First-principles data

We ran HSE06@PBE on rock salt barium oxide(1 1 0) (slab thickness = 6.0 Å) and found that its computed direct band gap is 2.238 eV. In experiments on bulk BaO (NaCl type, Fm-3m), the smallest direct gap is 3.98 eV (single crystal, 2 K, direct gap at X point). We ran LDA on a (112̄0)-oriented surface of magnesium beryllium oxide (MgBeO₂) (P3m1, no. 156) (slab thickness = 7.5 Å) and found that its computed direct band gap is 3.411 eV. When the (100) surface of GaAl2As3 (Imm2) (4.1 Å film) is calculated with LDA, the computed direct band gap is 1.931 eV. When BiSbS₃ (Pnma, no. 62) is calculated with HSE06@PBE, the computed direct band gap is 1.677 eV. We ran HSE06@PBE on β-yttrium disilicate(1 1 0) (slab thickness = 5.4 Å) and found that its computed direct band gap is 5.381 eV. When MoCrO₅S (Pm, no. 6) is calculated with HSEsol, the computed direct band gap is 2.218 eV. We ran HSE06@PBE on CsSbO₂(0 0 1) (C2/c, no. 15) (slab thickness = 4.7 Å) and found that its computed direct band gap is 3.751 eV. When a (1 1 1)-oriented surface of cuprite (cuprous oxide) (slab thickness = 9.9 Å) is calculated with PBEsol+D3, the computed direct band gap is 0.624 eV. Experimentally, bulk Cu2O (cuprite, Pn-3m) has a band gap of 2.17 eV. When the (110) surface of SnS2 (Pa-3) (4.5 Å film) is calculated with HSE06, the computed direct band gap is 2.598 eV. In experiments on bulk SnS2 (P-3m1), the smallest direct gap is 2.88 eV (optical measurement). When sodium telluride (Fm3̄m, no. 225) is calculated with revPBE, the computed direct band gap is 2.437 eV. When GeSc₂SeTe₃(1 0 0) (Imm2, no. 44) (slab thickness = 14.5 Å) is calculated with HSE06, the computed direct band gap is 1.271 eV. When BaTeS₂(1 0 0) (P4̄2₁m, no. 113) (slab thickness = 10.8 Å) is calculated with HSE06@PBE, the computed direct band gap is 1.952 eV. We ran HSE06 on an isolated sheet of BiIn₂SbTe₆ (Cm, no. 8) (1 monolayer) (remark: doubtful: the step to a band edge, which was taken from another method's bands, may not hold here) and found that its computed direct band gap is 0.402 eV. We ran PBE on the (10-10) surface of ZrSiC2 (P63mc) (14.2 Å film) and found that its computed direct band gap is 0.333 eV. When Sc₂S₂Se(1 0 0) (I4̄m2, no. 119) (slab thickness = 5.7 Å) is calculated with PBEsol (remark: doubtful: the gap is so narrow that the bands may be crossed or inverted), the computed direct band gap is 0.101 eV. We ran HSE06@PBE on the (110) surface of chalcopyrite AgAlSe2 (I-42d) (8.4 Å film) and found that its computed direct band gap is 2.801 eV. As measured, bulk AgAlSe2 (I-42d) has a band gap of 2.55 eV. When an isolated sheet of PbBrI (P3m1, no. 156) (2L) is calculated with HSE06@PBE, the computed direct band gap is 3.310 eV. When a sheet of In2TeSe (P63mc) (2 layers) is calculated with HSE06, the computed direct band gap is 1.547 eV. When the (110) surface of chalcopyrite CdSiAs2 (I-42d) (6.3 Å film) is calculated with PBE, the computed direct band gap is 0.467 eV. Measurements on bulk CdSiAs2 (chalcopyrite, I-42d) find a band gap of 1.55 eV. When an isolated sheet of SrBiS₂F (P4/nmm, no. 129) (1 monolayer) is calculated with HSE06@PBE, the computed direct band gap is 1.210 eV. In experiments on SrBiS2F (P4/nmm), the optical gap is 1.07 eV (at an unstated temperature, by optical absorption, on a powder). We ran HSE06 on a thin film exposing the (001) face of ordered Hf₀.₅Zr₀.₅O₂ (thickness ≈ 7 Å, indexed as {100} in the underlying tetragonal cell) and found that its computed direct band gap is 5.270 eV. We ran PBEsol on ordered Si₀.₅Sn₀.₅(1 1 0) (F4̄3m, no. 216) (8.6 Å slab, dangling bonds saturated with H) and found that its computed direct band gap is 1.178 eV. We ran LDA on SiGe₂N₄(0 1 0) (P2₁/m, no. 11) (slab thickness = 6.0 Å) and found that its computed direct band gap is 1.447 eV. We ran WC on rock salt lithium hydride(1 1 0) (slab thickness = 14.2 Å) and found that its computed direct band gap is 2.901 eV. When the (11-20) surface of CdHgZn2S4 (P3m1) (3.9 Å film) is calculated with r2SCAN, the computed direct band gap is 2.774 eV. When zinc blende cadmium telluride is calculated with HSE06@PBE, the computed direct band gap is 1.465 eV. As measured, CdTe (F-43m) has a band gap of 1.43 eV (zincblende, 298 K). When an isolated sheet of HfSSe (C2/m, no. 12) (2L) is calculated with HSE06@PBE, the computed direct band gap is 1.543 eV. We ran PBEsol on Cs2PtC2 (P-3m1) and found that its computed direct band gap is 1.212 eV. When a (111) film of CaCl2 (about 8 Å thick, with I for the outermost Cl) is calculated with HSE06@PBE, the computed direct band gap is 5.785 eV. We ran HSE06 on B1 magnesium oxide and found that its computed direct band gap is 6.430 eV. When it is measured, the band gap is 7.83 eV. We ran HSE06@PBE on Mg₃ICl₅ (P31m, no. 157) and found that its computed direct band gap is 5.955 eV. We ran HSE06@PBE on 2H-aluminum nitride(112̄0) (slab thickness = 9.4 Å) and found that its computed direct band gap is 4.301 eV. Experimentally, bulk AlN (wurtzite, P63mc) has a band gap of 6.2 eV (298 K).